Simulation summary

1H-CaAlSi was studied in PET-MAD-S 1.6 (machine-learned potential), where its formation energy from the elements equals -0.45 eV atom⁻¹.
Within DFT (PBE), Pb3S2Se in P-3m1 is found to have a formation energy from the elements of -0.63 eV atom⁻¹.
When TiSi (Pnma) is measured, the formation enthalpy is -159 kJ/mol. Within PET-OMat-S (machine-learned potential), TiSi in Cmmm, No. 65 is found to have a formation energy from the elements of -0.54 eV atom⁻¹.
SnGe2SeTe2 in P3m1, No. 156 was studied in AM05 (remark: doubtful: it includes the strain energy of another functional's geometry), where its formation energy from the elements equals -0.19 eV atom⁻¹.
A sheet of SnGeSb4Te6Se2 was studied in PET-OMAD-S (machine-learned potential), where its formation energy from the elements equals -0.14 eV atom⁻¹.
Within MACE-MPA-0 (machine-learned potential), Ti2N2O in Cmc21 is found to have a formation energy from the elements of -1.91 eV atom⁻¹.
Within PET-OMAD-S (machine-learned potential), Au5CuSn6 in P-3m1, No. 164 is found to have a formation energy from the elements of -0.19 eV atom⁻¹.
CdZn3O4 in Cm, No. 8 was studied in WC (remark: doubtful: it includes the strain energy of another functional's geometry), where its formation energy from the elements equals -1.32 eV atom⁻¹.
Measurements on TiS2 (P-3m1) find a formation enthalpy of -407 kJ/mol (powder, thermochemical tables of Kubaschewski et al.). Within PET-OMat-S (machine-learned potential), TiS2 in P-3m1, No. 164 (remark: doubtful: it includes the strain energy of another functional's geometry) is found to have a formation energy from the elements of -1.26 eV atom⁻¹.
As measured, InSb (F-43m) has a formation enthalpy of -7.44 kcal/mol (298 K). Within r2SCAN meta-GGA, InSb (remark: doubtful: it includes the strain energy of another functional's geometry) is found to have a formation energy from the elements of -0.23 eV atom⁻¹.
Within PET-MAD-S 1.6 (machine-learned potential), TaNbN in P31m is found to have a formation energy from the elements of -1.05 eV atom⁻¹.
Ge2BiSbTe4Se in Cm was studied in PET-MAD-S 1.6 (machine-learned potential), where its formation energy from the elements equals -0.11 eV atom⁻¹.